When the (110) surface of marcasite-type RuP2 (Pnnm) (7.7 Å film) is calculated with DFT-LDA (remark: doubtful: it includes the strain energy of another functional's geometry), the specific surface energy is 2.1 J m-2.

When the (11-20) surface of delafossite CuGaO2 (R-3m) (7.4 Å film) is calculated with B3LYP+D3(BJ), the computed smallest direct gap is 2.387 eV. As measured, bulk CuGaO2 (Pna21) has a band gap of 1.47 eV (powder, diffuse reflectance absorption edge).

When the (110) surface of NbTaC2 (P4/mmm) (6.7 Å film) is calculated with GGA-PBEsol, the DOS within ~0.2 eV of E_F is 0.403 states/eV per atom.

We ran DFT-LDA on the (1 1 0) surface of indium(III) arsenide (InAs) (10.9 Å film) and found that its CBM depth below vacuum is 4.5 eV. In experiments on it, the electron affinity is 4.9 eV (single crystal, (110) face, photoelectric threshold minus gap).

When the CuPt-ordered InP0.5As0.5 (11-20) surface (R3m) (6.3 Å film) is calculated with DFT-LDA, the CBM depth below vacuum is 4.7 eV.

When In_Al in D03-ordered triiron aluminide (1 in 8) is calculated with WC (remark: doubtful: it includes the strain energy of another functional's geometry), the substitution energy is 1.6 eV.

We ran HSEsol on the In3PAs2 (11-20) surface (P3m1) (8.5 Å film) and found that its computed bandgap is 1.6 eV. In the lab, bulk In3PAs2 (alloy, F-43m) shows a band gap of 0.7 eV (0 K, transmission edge and photoluminescence).

We ran GGA-PBEsol on ordered Zn0.6Cd0.4S0.8Te0.2 (Imm2) and found that its average bond length from Cd to its 4 closest atoms is 2.575 angstrom.